Computed values

formula & space group & case & theory & remark & formation energy [eV/atom] & observed \\
\hline
HfRh & Pm-3m & - & revTPSS & - & -0.82 & formation enthalpy -191.6 kJ/mol, or -0.9929 eV/atom (experimental value quoted from Topor and Kleppa) \\
cementite-type Pd$_{3}$Si & - & - & DFT (LDA) & - & -0.65 & formation enthalpy -252.3 kJ/mol \\
spinel cadmium indate & Fd$\bar{3}$m, no. 227 & - & BLYP & - & -1.46 & - \\
Na2SiO3 & Cmc21 & - & rev-vdW-DF2 & - & -2.46 & formation enthalpy -1561.5 kJ/mol, or -2.6973 eV/atom (orthorhombic, 298 K) \\
YAuGe & P6$_{3}$mc, no. 186 & - & SCAN & - & -1.09 & - \\
CeRu4Sb12 & Im-3 & - & r2SCAN+rVV10 & - & -0.40 & - \\
wolframite nickel tungstate & - & - & revPBE & - & -1.53 & formation enthalpy -1130 kJ/mol (298 K, Kubaschewski's thermochemical tables) \\
distorted-rutile niobium dioxide & I4$_{1}$/a, no. 88 & - & revPBE+D3 & - & -2.40 & formation enthalpy -799.3 kJ/mol (298 K) \\
Fe$_{2}$MnSi & Fm$\bar{3}$m, no. 225 & - & DFT-r2SCAN & - & -0.18 & - \\
strontium hydroxide & Pnma, no. 62 & - & BEEF-vdW, with its ensemble's spread & - & -1.85 & formation enthalpy -959.4 kJ/mol (298 K) \\
chalcopyrite zinc tin arsenide & - & - & r2SCAN+D4 & - & -0.26 & formation enthalpy -58.6 kJ/mol \\
A15 Nb3Al & Pm-3n & - & revPBE+D3 & - & -0.18 & formation enthalpy -77 kJ/mol (powder, 298 K, Knudsen effusion vapour pressure) \\
6H-B phase of Ba$_{3}$NiSb$_{2}$O$_{9}$ & - & - & PBE0 & - & -2.15 & - \\
α-germanium selenide & - & - & PBE+D3 & D3 may have made this false & -0.28 & formation enthalpy -50.3 kJ/mol (298.15 K) \\
BaGa2Ge2O8 & P21/c & - & r2SCAN+D4 & - & -2.24 & - \\
A15 Zr3Au & Pm-3n & on the r2SCAN structure & RPA & from hcp Zr & -0.32 & - \\